Simulation summary

GeS (space group R3m) / HSE / computed least direct gap 0.80 eV; vs experiment: GeS (Pnma): smallest direct gap = 1.6 eV (single crystal, room-temperature absorption)
(100)-oriented monoclinic B5 Ge1 Si1 surface (space group C2) / r2SCAN+rVV10 / ionization energy 4.78 eV
(102)-oriented tetragonal Ag1 Al2 Cu1 S4 surface (space group I4̄2m) / r²SCAN / ionization energy 5.70 eV
tetragonal O6 Sr4 Ta1 (space group I4/mcm) / r²SCAN / least plasma energy over polarisations 0.10 eV / ratio of the second-greatest to the greatest of the three principal plasma energies 1 / share of sunlight that a flat surface absorbs 66 % / transmittance of daylight through a film 10 nm thick 96 % / plasmonic quality −ε1/ε2 at 633 nm 0.00 / reflectance at 633 nm 1 %
MgZn2-type ScRe₂ / r²SCAN / volume 17.1 Å³/atom; vs experiment: volume = 17.23 Å³/atom (diffraction)
hexagonal Mg1 O4 Zn3 (space group P6₃mc), temperature: 300 / r²SCAN / lattice thermal conductivity along c at 300 K by the Boltzmann equation in r2SCAN 32.22 W/(m K)
hexagonal Al3 K1 P4 Sn1 (space group P6₃mc) / r2SCAN+rVV10 / volume 23.0 Å³/atom
orthorhombic Al1 Cs1 Te4 Zn2 (space group Ama2) / HSEsol / volume 34.9 Å³/atom